Computed values

Mn4Pd5Sn4 [#115] by r²SCAN → formation energy -0.4 eV/atom
NaMgF3 [#63] by r2SCAN+rVV10 → average volume per atom 11 Å³ per atom; vs experimental value: NaMgF3 (Pnma): volume = 11.15 Å³/atom (4 K, diffraction)
Li2Fe2(SO4)2F3 [#1] by r2SCAN+U → ρ 3.39 g/cm³, energy above the convex hull of competing phases 19 meV per atom
TaPtSn [F-43m] by PBE → ρ 13.16 g/cm³, energy above the convex hull of competing phases 260 meV per atom, energy of cohesion 5.82 eV/atom, total density of states (TDOS) at EF 1.38 per eV per atom
Cs5GdSe4 [#59] by PBE → formation energy -1.3 eV/atom
TaCoGe [P4/nmm] by r²SCAN → magnetic moment per atom 0.0 μB per atom
RbBe2F5 [#150] by r²SCAN → average volume per atom 14 Å³ per atom; vs experimental value: RbBe2F5 (P1): volume = 14.31 Å³/atom (diffraction)
CaZnOS [#186] by r2SCANh → calculated Eg^dir 4.07 eV, ρ 3.70 g/cm³, energy above the convex hull of competing phases 4 meV per atom; vs experimental value: optical gap = 4.5 eV (the peak of the host exciton's band, not its onset, at 10 K, by luminescence excitation spectroscopy, on a powder), density = 3.66 g/cm³ (hexagonal, calculated from lattice parameters)
S18Cl2 [#5] by r2SCAN+D4 → ρ 2.02 g/cm³, energy above the convex hull of competing phases 47 meV per atom
Pd2In3 [P-3m1] by the RPA on formation and cohesion (on PBEsol's orbitals) (remark: from fcc In) → formation energy E_f at the RPA level -0.54 eV/atom; vs experimental value: formation enthalpy = -276.2 kJ/mol, or -0.5726 eV/atom (powder, 320 K, liquid-tin solution calorimetry)
LiAgF4 [C2/c] by r²SCAN → ρ 4.42 g/cm³, energy above the convex hull of competing phases -48 meV per atom, energy of cohesion 3.22 eV/atom
CsZn2AuSe3 [#17] by r²SCAN → average volume per atom 27 Å³ per atom
Gd2Hf3O9 [P1] by PBE → average volume per atom 13 Å³ per atom
Rb3NiF7 [#127] by r²SCAN → average volume per atom 17 Å³ per atom; vs experimental value: volume = 16.95 Å³/atom (diffraction)
Mn2GeTcO6 [#146], transition: Curie by r²SCAN → energy of the spin-disordered state relative to the magnetically ordered state 59 meV per spin, local magnetic moment size in the magnetically disordered state relative to the ordered state 101 %, pressure of the spin-disordered paramagnetic state relative to the magnetically ordered state 1.1 GPa
LiAgFe2Te4 [#16] by r2SCAN+rVV10 → magnetic moment per atom 0.0 μB per atom